First-principles data

- CaRhNiGe2 (I-4m2): SevenNet-l3i5 (machine-learned potential) bulk modulus 86 GPa
- PbCaSr2Te4 (P2/m), +1.5% strain applied along the [001] axis: r2SCAN (remark: without LO-TO splitting) highest zone-center phonon frequency 173 cm-1
- ZnAgHfMg (F-43m): PET-OMat-S (machine-learned potential) (remark: without LO-TO splitting) highest zone-center phonon frequency 236 cm-1
- ZnLiKO2 (P3m1): PBEsol bulk modulus 77 GPa
- Ba2SrW2O9 (R-3m): M06-SX (remark: doubtful: it includes the strain energy of another functional's geometry) energy of mixing from Ba3W2O9 and Sr3W2O9 in the R-3m structure -8.271 meV/atom
- TiSc2N3 (P-3m1): PBEsol density of states within about 0.2 eV of the Fermi level 0.222 states/eV per atom, Drude plasma energy (mean over directions) 4.518 eV, Drude plasma energy (in the basal plane) 5.035 eV, resistivity times mean free path, ρλ (mean over directions) 15.20 10⁻¹⁶ Ω m², resistivity times mean free path, ρλ (in the basal plane) 12.34 10⁻¹⁶ Ω m², resistivity times mean free path, ρλ (along c) 28.32 10⁻¹⁶ Ω m²
- AuCu (I41/amd): EAM (force field) (remark: without LO-TO splitting) highest zone-center phonon frequency 179 cm-1
- NO2 (Im-3), at 3 GPa: PET-MAD-S 1.6+D3(BJ) (machine-learned potential) (remark: without LO-TO splitting) highest zone-center phonon frequency 1801 cm-1; vs measured: NO2 (Im-3) at ambient pressure: highest zone-centre phonon = 1724 cm⁻¹ (Raman)
- AlZnNi3Y (P2/m), with the lattice vectors of CaNi3ZnAl: LDA density of states within about 0.2 eV of the Fermi level 0.697 states/eV per atom
- ScCeSi (I4/mmm): HSE06 calculated band gap 0.0 eV
- 3R-WS2 (R3m), at 1.5 GPa: r²SCAN+D3(BJ) (remark: without LO-TO splitting) highest zone-center phonon frequency 441 cm-1; vs measured: WS2 (P63/mmc) at ambient pressure: highest zone-centre phonon = 438.3 cm⁻¹ (powder, 300 K, infrared reflectance)
- InBr2I (P63/mmc): AM05 formation energy -0.4 eV/atom
- CuRh2Sc (P4/mmm): PET-OMat-S (machine-learned potential) elastic constant C44 77.83 GPa, Poisson's ratio (Hill average) 0.337, longitudinal speed of sound in a polycrystal 5.049 km/s, transverse speed of sound in a polycrystal 2.501 km/s, elastic Debye temperature 341.0 K
- Al2V2NbTa (Imm2): PBEsol+DMFT largest lasting moment of a d shell in the paramagnet 0.263 μB, largest instantaneous moment of a d shell 1.898 μB, mass enhancement of the quasiparticles 1.198
- PdNiCo4Fe6 (C2/m): rVV10 net magnetic moment 2.0 μB/atom
- YBiO4 (P2/c): r2SCAN formation energy -2.2 eV/atom
- PtV2S4Se2 (C2/m), on the lattice of PtNb2S4Se2: r²SCAN+D3(BJ) mean distance to the nearest neighbour 2.391 Å, mean distance from the V site to its 7 nearest neighbours 2.463 Å
- AgY2Cd (P4/mmm): r2SCAN (remark: without LO-TO splitting) highest zone-center phonon frequency 145 cm-1
- W2IrRu (Cmmm): PBEsol+DMFT calculated band gap 0.0 eV
- ordered Ta0.25Nb0.75 (P2/m): r2SCAN volume 18 Å³/atom
- AgKF6 (R-3m), at 1.5 GPa: SCAN+rVV10 volume 13 Å³/atom
- PuCs2Cl6 (P-3m1), under biaxial strain of +2.4% in the (11-20) plane, other dimensions fixed: PBEsol net magnetic moment 0.4 μB/atom
- ScK2F5 (P4/mmm): r²SCAN+D3(BJ)-ATM volume 18 Å³/atom
- β-Ga2O3 (C2/m): PBEsol (remark: without LO-TO splitting) highest zone-center phonon frequency 734 cm-1; vs measured: highest zone-centre phonon = 763 cm⁻¹ (β, 298 K, Ag(10), highest Raman-active mode)
- wurtzite CdO: HISS+SOC calculated band gap 1.9 eV; vs measured: CdO (Fm-3m): optical gap = 2.3 eV (direct)
- Ba3La4O9 (R3): SevenNet-l3i5 (machine-learned potential) volume 20 Å³/atom
- GaIn2F5 (I4mm), +2% strain applied along the [110] axis: r²SCAN+rVV10 energy relative to the unstrained cell 0.246 meV/atom, uniaxial stress, positive in tension 0.215 GPa
- half-Heusler SnAuMg (F-43m): AM05+SOC density of states within about 0.2 eV of the Fermi level 0.340 states/eV per atom, mean Fermi velocity 9.540 10⁵ m/s
- InScSb2S6 (R3m): evGW@r²SCAN calculated band gap 1.2 eV
- AlGa3As2Sb2 (Pmm2), under biaxial strain of +1.6% in the (100) plane, other dimensions fixed: TPSSh calculated smallest direct gap 0.575 eV
- AgNi2Co (R-3m): r2SCAN density of states within about 0.2 eV of the Fermi level 0.984 states/eV per atom, mean Fermi velocity 3.665 10⁵ m/s, spin polarisation near the Fermi level -71.22 %, largest spin moment on one atom 2.044 μB
- ordered In0.25Ga0.75As (Pmm2), (010) in-plane biaxial strain of -1%: vdW-DF3-opt2 energy relative to the unstrained cell 2.020 meV/atom, mean in-plane stress, positive in tension -1.330 GPa